Calculated properties

compound & symmetry & case & method & average volume per atom [A^3/atom] & measured \\
\hline
Al6NPAs4 & Pm & - & DFT-LDA & 19 & - \\
orthorhombic bismuth triselenide & - & [010] axis strained uniaxially by -1.5% & DFT (r2SCAN) & 30 & unstrained Bi2Se3 (Pnma): volume 28.11 Å³/atom (diffraction) \\